Calculated properties

[LDA] Ba3In2O6 (I4/mmm): theoretical band gap E_g = 0.91 eV [observed: band gap = 2.8 eV (tetragonal, powder)]
[PET-OMat-S (machine-learned potential)] In2Ga3TiSb6 (Pmm2): lowest zone-center optical phonon frequency (negative if imaginary) = 29.81 cm-1
[PBEsol] Sc3YAl2N6 (Pmm2, No. 25) (remark: doubtful): electron effective mass m* = 0.28 m0
[PBE] LiZnNbO4 (P4322), on the lattice of LiMnNbO4: mean nearest-neighbor separation = 1.944 angstrom, average nearest-neighbor distance at the 6-coordinate Zn site = 2.151 angstrom
[r2SCAN] cadmium orthosilicate (Cd2SiO4) (I4/mmm, No. 139): theoretical minimum direct band gap = 2.288 eV
[PBE+D3(BJ)] ordered Cd0.5Hg0.5Cl2 (P-4m2, No. 115): V/N = 26.4 Å³/atom
[optB88-vdW] PbSn4Se5 (I4/mmm), +0.8% biaxial strain in the (001) plane: V/N = 29.5 Å³/atom
[PBE] Al3Ga4As7 (R3m): V/N = 23.7 Å³/atom
[HSE06@PBE] InTeI (P2_1/c, No. 14): theoretical band gap E_g = 1.67 eV
[PET-MAD-S 1.6 (machine-learned potential)] Ni3AgIn6 (P3m1, No. 156), -1.2% (11-20) biaxial strain: V/N = 18.3 Å³/atom
[PBEsol] TiCoGe (P-62m, No. 189), +1.5% (0001) biaxial strain, out-of-plane dimension fixed: theoretical band gap E_g = 0.00 eV
[GFN1-xTB (tight binding)] ordered Ge0.25Si0.75 (Cm, No. 8), -0.75% uniaxial deformation along [100]: hole effective mass (harmonic mean over directions) = 0.272 m0, energy relative to the unstrained structure = 0.448 meV per atom, tension-positive uniaxial stress = -0.852 GPa
[r2SCAN] rutile WO2 (P42/mnm): theoretical density = 10.78 g/cm^3, mean nearest-neighbor separation = 1.971 angstrom, unit-cell edge length a = 4.983 angstrom, c lattice constant = 2.678 angstrom, average nearest-neighbor distance at the 6-coordinate W site = 2.024 angstrom [observed: WO2 (δ, P21/c): density = 10.82 g/cm³ (theoretical (X-ray) density)]
[PBE] BaPbHf2O6 (P4/mmm, No. 123) (remark: doubtful: it includes the strain energy of another functional's geometry): ΔE_f = -3.01 eV/atom
[RPBE] ScAlN2 (Pna21): ΔE_f = -1.54 eV/atom
[PET-MAD-S 1.6 (machine-learned potential)] InBNSb (Pmm2, No. 25): lowest zone-center optical phonon frequency (negative if imaginary) = -73.79 cm-1
[r²SCAN+D3(BJ)] zincblende zinc telluride, +2% (001) biaxial strain, out-of-plane dimension fixed: theoretical band gap E_g = 1.64 eV [observed: unstrained ZnTe (zincblende, F-43m): band gap = 2.28 eV (300 K)]
[PBEsol] FeNiTe2 (P-3m1): mean density of states in a window of roughly ±0.2 eV centred on E_F = 0.950 states/eV per atom, mean magnitude of the group velocity on the Fermi surface = 3.024 10⁵ m/s
[PBEsol] Sr2FeO3Cl (P4/nmm, No. 129), +3% uniaxial deformation along [110], cell otherwise fixed: total magnetic moment per atom = 0.62 μB/atom
[PBE] MgPb2S2Se (Immm, No. 71): longest Mg–X distance (X = first-shell neighbor) = 2.944 angstrom
[PBEsol] SnSi2O6 (C2, No. 5): ΔE_f = -2.37 eV/atom
[LDA] SrPbTi2O6 (I4mm): theoretical minimum direct band gap = 2.014 eV
[PBEsol] Li2HgSiTe4 (I-42m): lowest zone-center optical phonon frequency (negative if imaginary) = 30.51 cm-1
[PBE] HoNiGe (Pnma, No. 62): V/N = 17.6 Å³/atom
[HSE06@PBE] ordered W0.5Mo0.5Se2 (P-6m2, No. 187): theoretical minimum direct band gap = 1.930 eV [observed: W0.5Mo0.5Se2 (alloy, P63/mmc): smallest direct gap = 1.56 eV (optical absorption at room temperature)]
[PBE+D3(BJ)] Bi2Cd (I4/mmm), on the lattice of Bi2Pd: mean nearest-neighbor separation = 3.101 angstrom, average nearest-neighbor distance at the 8-coordinate Cd site = 3.101 angstrom
[optB88-vdW] Nb2VN3 (P-6m2, No. 187): mean density of states in a window of roughly ±0.4 eV centred on E_F = 0.209 states/eV per atom
[MACE-MPA-0 (machine-learned potential)] Ga4C (R-3m, No. 166): polycrystalline shear modulus in the Voigt-Reuss-Hill approximation = 16.39 GPa, Hill-averaged Young's modulus = 43.24 GPa, elastic tensor component C11 = 52.44 GPa, elastic tensor component C12 = 25.05 GPa, elastic tensor component C13 = 30.83 GPa, elastic tensor component C33 = 98.37 GPa
[PBEsol] TaVS5 (Pm), at 5 GPa: theoretical band gap E_g = 0.00 eV
[PBEsol] Sr2HfTiO6 (Pmm2, No. 25), +1% uniaxial deformation along [010]: longest O–X distance (X = first-shell neighbor) = 2.083 angstrom, mean transverse strain ε_trans = -0.253 %
[GLLB-SC] Ga5AlP6 (C222): hole effective mass (harmonic mean over directions) = 0.264 m0
[r2SCAN] TiTaC2 (Pmmn, No. 59), sheared by +4.5% between the [001] and [100] axes: mean density of states in a window of roughly ±0.2 eV centred on E_F = 0.287 states/eV per atom, energy relative to the unstrained structure = 16.97 meV per atom, shear stress component = 11.24 GPa